First-principles data

Formula	Symmetry	Case	measured	Method	Remark	Result
Mo2ReS5Se	-	isolated sheet, under an in-plane biaxial strain of +1.6%	-	LDA	-	theoretical band gap 0.00 eV
YLaAl2O6	#164	-	-	LDA	-	theoretical smallest direct gap 3.827 eV
Nb3W3Zn4	Amm2	-3.6% biaxial strain in the (010) plane	-	GGA-PBE	-	volume 15.1 Å³/atom
NiCu5	#12	biaxially strained by -2.25% in the (001) plane	-	GGA-PBEsol	-	density of states within about 0.2 eV of the Fermi level 0.402 states/eV per atom; mean in-plane stress, positive in tension -8.946 GPa
Mo2Se3Te	#156	biaxially strained by -1% in the (0001) plane	-	PBE+D3(BJ)	-	volume 20.4 Å³/atom
WPt	#129	-	-	PET-OMat-S (machine-learned potential)	-	formation energy -0.20 eV/atom
Al2CO	P-6m2	-	-	GW (G₀W₀@PBE)	-	theoretical smallest direct gap 3.271 eV
PtNi5	#10	+2.25% axial strain in the [010] direction	-	GGA-PBE	-	volume 11.9 Å³/atom
Ge3HfO8	#10	-	-	GGA-PBEsol	-	density 7.146 g/cm³; mean distance to the nearest neighbour 1.915 Å; lattice constant a 4.520 Å; lattice constant b 2.971 Å; lattice constant c 9.073 Å; β of the conventional cell 90.31 °
MoAg	#65	+2.4% axial strain in the [100] direction	-	GGA-PBEsol	-	lattice constant a 3.492 Å; lattice constant b 3.948 Å; lattice constant c 4.567 Å; density 10.75 g/cm³; mean distance to the nearest neighbour 2.635 Å; shortest distance from Ag to its first shell of neighbours 2.635 Å
Al3PAs2	#36	+1.5% axial strain in the [010] direction	-	GGA-PBEsol	-	lowest optical phonon at the zone centre (negative if imaginary) 74.00 cm⁻¹; mean electronic relative permittivity 9.188; long-wavelength refractive index (mean over directions) 3.031
HfTiO4 (hafnium titanate)	#5	-	-	GGA-PBEsol	-	shortest distance from Ti to its first shell of neighbours 1.886 Å; longest distance from Ti to its first shell of neighbours 2.068 Å
GaAl2N3	P3m1	-	GaAl2N3 (alloy, P63mc): band gap = 4.87 eV (film, optical transmittance and reflectance)	LDA	-	theoretical smallest direct gap 2.853 eV
Pd4S5F3	#44	-	-	GGA-PBE	-	density 4.450 g/cm³; mean distance to the nearest neighbour 2.226 Å; lattice constant a 7.079 Å; lattice constant b 7.453 Å; lattice constant c 9.094 Å; mean distance from the Pd site to its first shell of neighbours 2.257 Å
PbSiGe2	#115	applied [100]–[001] shear of +4.5%	-	rSCAN	-	density of states within about 0.2 eV of the Fermi level 0.065 states/eV per atom
spinel manganese gallate	-	-	-	GGA-PBEsol	-	formation energy -1.82 eV/atom
Na2TaNbO6	#146	-0.75% axial strain in the [0001] direction	-	GGA-PBE	-	lattice constant a 5.558 Å; lattice constant c 13.72 Å; density 5.646 g/cm³; mean distance to the nearest neighbour 2.027 Å; longest distance from Na to its first shell of neighbours 2.610 Å; mean transverse strain 0.174 %
CoAl (cobalt aluminide)	#166	-	-	LDA	-	magnetic moment 0.34 μB/atom
NbSi5C3Ge3	#156	-	-	GGA-PBE	-	density of states within about 0.4 eV of the Fermi level 0.290 states/eV per atom
SnPb2S3	#71	biaxially strained by +4.5% in the (001) plane	-	LAK	-	theoretical smallest direct gap 0.858 eV
TaGe	#216	-	-	GGA-PBE	without LO-TO splitting	highest zone-center phonon 234 cm-1
rock salt scandium phosphide	-	-	-	GGA-PBEsol	-	density of states within about 0.2 eV of the Fermi level 0.133 states/eV per atom
HfGeSi2O8	#160	-	-	MACE-MPA-0 (machine-learned potential)	-	formation energy -2.73 eV/atom
Cd2SeTe	#115	-	-	GGA-PBEsol	-	volume 31.2 Å³/atom